Task: estimate the r2SCAN result for TaRuCoZn in F$\bar{4}$3m.
Answer: formation energy -0.29 eV per atom

Task: estimate the PBEsol result for Cd4ZnTe5 in Cm.
Answer: formation energy -0.38 eV per atom

Task: estimate the HSE06 result for L12 AuCu$_{3}$ (remark: doubtful: it includes the strain energy of another functional's geometry).
Answer: formation energy -0.07 eV per atom
Experiment gives it a formation enthalpy of -28.45 kJ/mol, or -0.07372 eV/atom (quoted from Orr).

Task: estimate the PBEsol result for CuPtSb in Cmce.
Answer: formation energy -0.23 eV per atom

Q: What does r2SCAN+D3(BJ) give for Cs3KH4S2Se2 in P1 (remark: doubtful: it includes the strain energy of another functional's geometry)?
A: The formation energy is -0.90 eV per atom.

Q: What does r2SCAN give for Mg3In in P63/mmc?
A: The formation energy is -0.11 eV per atom.

Q: What does r2SCAN give for Ni$_{9}$AgAu$_{2}$C$_{3}$ in P$\bar{3}$m1 (remark: doubtful)?
A: The formation energy is 0.09 eV per atom.

Q: What does PET-OMAD-S (machine-learned potential) give for Sc$_{3}$Si$_{5}$ in P$\bar{6}$2m?
A: The formation energy is -0.72 eV per atom.
In the lab, Sc3Si5 (AlB2 type, P6/mmm) shows a formation enthalpy of -569 kJ/mol (298 K).

Task: estimate the SCAN result for MgBe2P2 in P-3m1 (remark: doubtful: it includes the strain energy of another functional's geometry).
Answer: formation energy -0.59 eV per atom

Task: estimate the SevenNet-0 (machine-learned potential) result for Sr$_{2}$Pb$_{2}$Sb$_{2}$O in I4mm.
Answer: formation energy -0.95 eV per atom

Q: What does MS0 give for Sc$_{2}$NiIn in P4/mmm (remark: doubtful: it includes the strain energy of another functional's geometry)?
A: The formation energy is -0.53 eV per atom.

Q: What does rev-vdW-DF2 give for a two-dimensional structure of TaSSe in R3m (1-layer-thick film)?
A: The formation energy is -0.92 eV per atom.

Q: What does OFR2 give for HfZr$_{2}$Ti$_{2}$N$_{5}$ in Immm (remark: doubtful: it includes the strain energy of another functional's geometry)?
A: The formation energy is -1.94 eV per atom.

Q: What does r2SCAN give for Zr3Ge2 in P4/mbm?
A: The formation energy is -0.90 eV per atom.

Q: What does LDA give for BaRuP in P4/nmm (remark: doubtful: it includes the strain energy of another functional's geometry)?
A: The formation energy is -0.90 eV per atom.

Task: estimate the MS0 result for RuB2 in Pmmn (remark: doubtful: it includes the strain energy of another functional's geometry).
Answer: formation energy -0.21 eV per atom